When ScSb5Se6Te3 in Cm is calculated with LDA, the directional harmonic mean hole mass ⟨1/m_h*⟩⁻¹ is 0.272 mₑ.

When PdBaSeS in P21/m is calculated with AM05 (remark: doubtful: the gap is so narrow that the bands may be inverted), the directional harmonic mean hole mass ⟨1/m_h*⟩⁻¹ is 1.406 mₑ.

When MgPb2S2Se in P3m1 is calculated with r2SCAN, the directional harmonic mean hole mass ⟨1/m_h*⟩⁻¹ is 0.235 mₑ.

We ran PBEsol on CuLiMgSiSTe3 in P1 and found that its directional harmonic mean hole mass ⟨1/m_h*⟩⁻¹ is 0.404 mₑ, its shear modulus (VRH average) is 16.87 GPa, its Young's modulus (Voigt–Reuss–Hill average) is 44.91 GPa, its maximum zone-centre phonon frequency ω_max of the modelled cell is 445.3 cm^-1, its mixing energy relative to MgCu2SiSTe3 and MgLi2SiSTe3 in the Cm structure is 1.003 meV atom⁻¹ and its Poisson's ratio (Voigt–Reuss–Hill average) is 0.331.

We ran r2SCAN+rVV10 on a sheet of Pb2CdO2Cl2 in C2/m (1 layer) and found that its directional harmonic mean hole mass ⟨1/m_h*⟩⁻¹ is 2.095 mₑ.

We ran r2SCAN on Al4CdSb2As2Se in Pm and found that its directional harmonic mean hole mass ⟨1/m_h*⟩⁻¹ is 0.265 mₑ and its median energy of optical transitions is 4.440 eV.

When CrMgCs2H6 in P-3m1 is calculated with PBEsol (remark: doubtful: the gap is so narrow that the bands may be inverted), the directional harmonic mean hole mass ⟨1/m_h*⟩⁻¹ is 2.532 mₑ.

When W3S4Te2 in Cm is calculated with rVV10, the directional harmonic mean hole mass ⟨1/m_h*⟩⁻¹ is 0.869 mₑ, the shear modulus (VRH average) is 31.35 GPa, the Young's modulus (Voigt–Reuss–Hill average) is 78.37 GPa and the Poisson's ratio (Voigt–Reuss–Hill average) is 0.250.

We ran HSE06 on Al2Li2Se3S in C2 and found that its directional harmonic mean hole mass ⟨1/m_h*⟩⁻¹ is 0.625 mₑ and its mixing energy relative to LiAlS2 and LiAlSe2 in the I-42d structure is 3.584 meV atom⁻¹.

We ran TM on V2InYO8 in I-4m2 and found that its directional harmonic mean hole mass ⟨1/m_h*⟩⁻¹ is 3.892 mₑ.

When Al2AgNaSe4 in I-4 is calculated with LDA, the directional harmonic mean hole mass ⟨1/m_h*⟩⁻¹ is 1.311 mₑ, the shear modulus (VRH average) is 10.92 GPa, the Young's modulus (Voigt–Reuss–Hill average) is 30.58 GPa, the maximum zone-centre phonon frequency ω_max of the modelled cell is 379.7 cm^-1, the Poisson's ratio (Voigt–Reuss–Hill average) is 0.401 and the longitudinal acoustic velocity (polycrystalline average) is 3.929 km/s.

When Mg5CaSe6 in C2/m is calculated with PBEsol, the directional harmonic mean hole mass ⟨1/m_h*⟩⁻¹ is 0.356 mₑ, the shear modulus (VRH average) is 40.46 GPa, the Young's modulus (Voigt–Reuss–Hill average) is 99.65 GPa, the Poisson's ratio (Voigt–Reuss–Hill average) is 0.232 and the longitudinal acoustic velocity (polycrystalline average) is 5.269 km/s.

When CuSbSF2 in Cmcm is calculated with vdW-DF-cx (remark: doubtful: it relaxed to a cell whose proportions differ from the given one's by over 8%), the directional harmonic mean hole mass ⟨1/m_h*⟩⁻¹ is 2.977 mₑ.

We ran PBEsol on NiCs2Br5 in I4mm (remark: doubtful: the gap is so narrow that the bands may be inverted) and found that its directional harmonic mean hole mass ⟨1/m_h*⟩⁻¹ is 1.306 mₑ.

We ran PBEsol on SnSr2Te3 in C2/c and found that its directional harmonic mean hole mass ⟨1/m_h*⟩⁻¹ is 0.617 mₑ.

We ran r2SCAN+D3(BJ) on LaH2I in R-3m and found that its directional harmonic mean hole mass ⟨1/m_h*⟩⁻¹ is 1.483 mₑ.

When ordered Mg0.8Zn0.2Se in I-4m2 is calculated with BLYP, the directional harmonic mean hole mass ⟨1/m_h*⟩⁻¹ is 0.529 mₑ.

When ordered In0.25Ga0.75S in Cm is calculated with r2SCAN+D3(BJ), the directional harmonic mean hole mass ⟨1/m_h*⟩⁻¹ is 0.431 mₑ, the shear modulus (VRH average) is 20.75 GPa, the Young's modulus (Voigt–Reuss–Hill average) is 52.61 GPa, the mixing energy relative to GaS and InS in the R-3m structure is 21.88 meV atom⁻¹ and the Poisson's ratio (Voigt–Reuss–Hill average) is 0.268.

We ran HSEsol on GdNbO4 in C2/c and found that its directional harmonic mean hole mass ⟨1/m_h*⟩⁻¹ is 1.552 mₑ and its highest spin moment of any atom is 6.880 Bohr magnetons.

When a freestanding sheet of Mn2MgO8 in P-3m1 (1L) is calculated with r2SCAN+rVV10, the directional harmonic mean hole mass ⟨1/m_h*⟩⁻¹ is 2.007 mₑ.

We ran LDA on Sr4Ca4Si3Ge in I4mm (remark: doubtful: the gap is so narrow that the bands may be inverted) and found that its directional harmonic mean hole mass ⟨1/m_h*⟩⁻¹ is 0.308 mₑ.

We ran r2SCAN+SOC on CsRbPdSe2 in C2/m (remark: doubtful) and found that its directional harmonic mean hole mass ⟨1/m_h*⟩⁻¹ is 1.432 mₑ.

When RbK3Ge2I8 in Amm2 is calculated with r2SCAN, the directional harmonic mean hole mass ⟨1/m_h*⟩⁻¹ is 0.127 mₑ.

Experimentally, CoCa2TeO6 (P21/c) has an ordered moment of 2.37 μB (for Co, 2.2 K, neutron powder diffraction). When double perovskite CoCa2TeO6 is calculated with r2SCAN (remark: doubtful: the cell isn't fully relaxed), the directional harmonic mean hole mass ⟨1/m_h*⟩⁻¹ is 4.238 mₑ and the highest spin moment of any atom is 2.636 Bohr magnetons.